Calculations on 1T-HfS2 in P-3m1 (-4.5% uniaxial strain along [11-20]) with BEEF-vdW yield a mean atomic volume of 23 Å³ per atom.

Calculations on ScIn2Te2S2 in Cm with PET-OMAD-S (machine-learned potential) yield a mean atomic volume of 26 Å³ per atom.

Calculations on InRhF6 in R-3 with r2SCAN+SOC yield a mean atomic volume of 13 Å³ per atom.

With SevenNet-l3i5 (machine-learned potential), we obtain for HfZr2Ru3 in P4/mmm a mean atomic volume of 17 Å³ per atom.

Calculations on Hf3TiO8 in C2/m with vdW-DF yield a mean atomic volume of 13 Å³ per atom.

With HSE06, we obtain for beryllium oxide (BeO) in F-43m a mean atomic volume of 7 Å³ per atom. When BeO (P63mc) is measured, the volume is 6.90 Å³/atom (diffraction).

Calculations on ordered Ba2Zn0.25Cd0.75 in C2/m with HISS yield a mean atomic volume of 48 Å³ per atom.

Calculations on intermetallic CoNiAl5 in Cm with r²SCAN yield a mean atomic volume of 14 Å³ per atom.

Calculations on ordered Sn0.5Ge0.5S0.5Se0.5 in Pmmn with BEEF-vdW (remark: doubtful: it relaxed to a cell whose proportions differ from the given one's by over 8%) yield a mean atomic volume of 26 Å³ per atom.

Calculations on body-centered cubic platinum with GGA-PBEsol yield a mean atomic volume of 15 Å³ per atom. In the lab, Pt (Fm-3m) shows a volume of 15.09 Å³/atom (diffraction).

Calculations on IrCu2Al3 in Cmmm with r2SCAN+rVV10 yield a mean atomic volume of 13 Å³ per atom.

Calculations on InPS3 in Immm with LDA yield a mean atomic volume of 21 Å³ per atom.

With MACE-MPA-0 (machine-learned potential), we obtain for lead telluride (PbTe) in P6_3/mmc (+2.4% biaxial strain parallel to (11-20)) a mean atomic volume of 37 Å³ per atom. In experiments on unstrained PbTe (Fm-3m), the volume is 33.36 Å³/atom (120 K, diffraction).

Calculations on CdI2-type nickel dioxide (uniaxial strain ε = +1.6% along [1-100]) with r2SCAN+D3(BJ) yield a mean atomic volume of 10 Å³ per atom.

With r2SCAN+rVV10, we obtain for HfSiO4 in I41/amd (+0.5% uniaxial strain along [001]) a mean atomic volume of 11 Å³ per atom. When unstrained HfSiO4 (I41/amd) is measured, the volume is 10.73 Å³/atom (diffraction).

Calculations on ordered Zr1.5Ti0.5N in Amm2 with GGA-PBEsol yield a mean atomic volume of 15 Å³ per atom.